Simulation summary

We ran SevenNet-l3i5 (machine-learned potential) on orthorhombic MnO (Cmc2_1, orthorhombic) (remark: doubtful: it relaxed to a cell whose proportions differ from the given one's by over 8%) and found that its atomic volume is 14 Å³/atom. As measured, MnO (Fm-3m) has a volume of 10.96 Å³/atom (diffraction).
When rhombohedral SrTaN2 (R-3m, rhombohedral) is calculated with SG4, the formation energy from the elements is -1.1 eV per atom.
When cubic Y3ZrO (Pm-3m, cubic) is calculated with DFT-PBEsol, the atomic volume is 22 Å³/atom.
We ran vdW-DF-C09 on PtZn2 (P-3m1) (remark: without LO-TO splitting) and found that its ω_max(Γ) is 192 cm-1.
When monoclinic Fe2Sb2O7 (C2/m, monoclinic) (on the lattice of Fe2As2O7) is calculated with hybrid DFT (HSE06) (remark: doubtful: it relaxed to a cell whose proportions differ from the given one's by over 8%), the largest single-site spin moment (m_max) is 3.515 μ_B.
We ran hybrid DFT (HSE06) on rhombohedral MgZnSe2 (R-3m, rhombohedral) and found that its calculated smallest valence-to-conduction band gap at the same k-point is 1.578 eV.
When trigonal Cd4Zn4S5Se3 (P3m1, trigonal) (on the lattice of Mg4Zn4S5Se3) is calculated with DFT (LDA), the calculated smallest valence-to-conduction band gap at the same k-point is 0.537 eV.
We ran DFT-PBEsol on trigonal TiNi2As2 (P-3m1, trigonal) and found that its lowest zone-center optical phonon frequency (negative if imaginary) is 96.26 cm-1, its basal-plane resistivity due to electron-phonon scattering at 300 K is 44.54 μΩ·cm, its phonon-limited electrical resistivity ρc at 300 K is 40.23 μΩ·cm, its λep is 0.949 and its electron mean free path at 300 K is 2.144 nm.
We ran SevenNet-l3i5 (machine-learned potential) on orthorhombic In4NAs3 (Pmm2, orthorhombic) and found that its formation energy from the elements is -0.1 eV per atom.
We ran hybrid DFT (HSE06) on rhombohedral CoPtSi4 (R-3m, rhombohedral) and found that its lowest zone-center optical phonon frequency (negative if imaginary) is 88.76 cm-1.
When tetragonal CdGeBi2 (I-42d, tetragonal) is calculated with PET-MAD-S 1.6 (machine-learned potential) (remark: without LO-TO splitting), the ω_max(Γ) is 187 cm-1.
We ran DFT-PBEsol on tetragonal ZnLaScCd (I-4m2, tetragonal) (on the lattice of MgLaScCd) and found that its lowest zone-center optical phonon frequency (negative if imaginary) is 75.30 cm-1.
When monoclinic In4GeO8 (C2/m, monoclinic) is calculated with hybrid DFT (HSE06), the calculated bandgap is 2.7 eV.
We ran LDA+SOC on cubic Mo3Co (Pm-3n, cubic) (on the lattice of Mo3Al) and found that its DOS near EF (about ±0.2 eV) is 1.321 states/eV per atom, its largest single-site spin moment (m_max) is 0.864 μ_B and its magnitude of the largest atomic orbital magnetic moment is 0.075 μ_B.
We ran hybrid DFT (HSE06) on orthorhombic CdMg3Se4 (Pmm2, orthorhombic) and found that its calculated bandgap is 2.9 eV.
When trigonal Ba3HfZr2O9 (P-3m1, trigonal) is calculated with GW (G₀W₀@r2SCAN), the calculated smallest valence-to-conduction band gap at the same k-point is 5.170 eV.